- Mg2 Pt9 Ru1 (P4/mmm): r2SCAN elastic constant C$_{33}$ 320.4 GPa, elastic constant C$_{44}$ 110.7 GPa, Poisson's ratio ν$_H$ in the Hill approximation 0.320, polycrystalline P-wave velocity 4.494 km/s, polycrystalline transverse sound velocity 2.312 km/s, elastic-constant Debye temperature T$_D$ 312.1 K
- aluminum tetraoxycarbide (Al$_4$CO$_4$) (Cmc2$_1$): r2SCAN electron band mass 0.39 m0
- ordered Sn$_{0.2}$Ge$_{0.8}$S$_{0.6}$Te$_{0.4}$ (R3m), biaxial ε$_∥$ = +0.8%, (0001) plane: r2SCAN lattice strain Δd/d$_0$ of the (0001) planes -1.289 %
- Nb2 Re1 S6 (Cm): r2SCAN+D3(BJ) formation energy from the elements -1.17 eV atom⁻¹
- O6 Se1 Y2 (I$\bar{4}$2m): HSE06 theoretical direct gap E$_g$,dir 5.899 eV
- γ-MgH2 (Pbcn), -1.6% uniaxial strain along [010]: vdW-DF-cx electron band mass 0.52 m0
- As1 F4 Rb1 (C2): PBEsol electron band mass 1.71 m0
- BaZnGa2In (I-4m2), on the lattice of BaZnGa2Al: TPSS near-Fermi-level density of states (DOS, window half-width ≈ 0.2 eV) 0.279 states/eV per atom
- Co1 Hf1 Mn1 Rh1 (F$\bar{4}$3m): MACE-MPA-0 (machine-learned potential) atomic volume 14.9 A^3/atom
- Cr1 I6 Mg1 Rb1 (P312): PBEsol direction-averaged hole mass m$_h$ (harmonic mean) 2.885 m0, max. atomic spin moment m$_s$ 2.961 Bohr magnetons
- Ba3 Br14 Sr1 Zn3 (P31m): HSE12s theoretical bandgap 4.23 eV
- carbon dioxide-III, pressurized to 6 GPa: rev-vdW-DF2 (remark: without LO-TO splitting) maximum zone-center phonon frequency (no LO-TO splitting) 2374 cm^-1 [observed: CO2 (alpha-CO2 (cubic), Pa-3): highest zone-centre phonon = 2344 cm⁻¹ (film, 65 K, infrared transmission spectroscopy)]